When Ba$_4$Bi$_2$O in I4mm, no. 107 is calculated with DFT-HSE06, the calculated minimum direct band gap is 1.10 eV, the crystallographic density D$_x$ is 6.19 g cm⁻³ and the E$_{hull}$ (compound itself excluded from the hull) is -66 meV/atom.
When CsMgScS$_3$ in Cmcm, no. 63 is calculated with DFT-HSE06, the calculated minimum direct band gap is 3.57 eV.
We ran DFT-HSE06 on MgCdZn$_2$Te$_4$ in I$\bar{4}$, no. 82 and found that its calculated minimum direct band gap is 2.22 eV, its calculated band gap including spin-orbit coupling is 1.92 eV, its crystallographic density D$_x$ is 5.10 g cm⁻³ and its E$_{hull}$ (compound itself excluded from the hull) is 9 meV/atom.
When TlY$_2$CuS$_4$ in Cmcm, no. 63 is calculated with DFT-HSE06, the calculated minimum direct band gap is 2.19 eV, the crystallographic density D$_x$ is 5.16 g cm⁻³ and the E$_{hull}$ (compound itself excluded from the hull) is -7 meV/atom.
We ran r²SCANh on SrIn$_2$Se$_4$ in Fddd, no. 70 and found that its calculated minimum direct band gap is 2.72 eV, its calculated band gap including spin-orbit coupling is 2.61 eV, its crystallographic density D$_x$ is 5.05 g cm⁻³ and its E$_{hull}$ (compound itself excluded from the hull) is -47 meV/atom.
We ran DFT-r2SCAN on BaBe$_2$N$_2$ in I4/mcm, no. 140 and found that its calculated minimum direct band gap is 1.64 eV.
We ran DFT-HSE06 on BaSrHfZrO$_6$ in F$\bar{4}$3m, no. 216 and found that its calculated minimum direct band gap is 5.00 eV.
When B20 RuGe in P213 is calculated with DFT-HSE06, the calculated minimum direct band gap is 0.70 eV and the calculated band gap including spin-orbit coupling is 0.52 eV. In the lab, RuGe (P213) shows a band gap of 0.15 eV (B20 cubic, ceramic, electrical resistivity).
When Sc$_2$TiO$_5$ in Cmc2$_1$, no. 36 is calculated with r²SCAN+U+rVV10, the calculated minimum direct band gap is 3.89 eV.
We ran r²SCAN0 on Li2O in Fm-3m and found that its calculated minimum direct band gap is 8.54 eV, its crystallographic density D$_x$ is 2.12 g cm⁻³ and its E$_{hull}$ (compound itself excluded from the hull) is -758 meV/atom. Experimentally, it has a density of 2.013 g/cm³ (CaF2 type).
We ran DFT-HSE06 on LiTl4F5 in P-1 and found that its calculated minimum direct band gap is 3.51 eV.
When Sr$_2$MnHfO$_6$ in I4/m, no. 87 is calculated with DFT-HSE06, the calculated minimum direct band gap is 3.51 eV and the calculated band gap including spin-orbit coupling is 3.50 eV.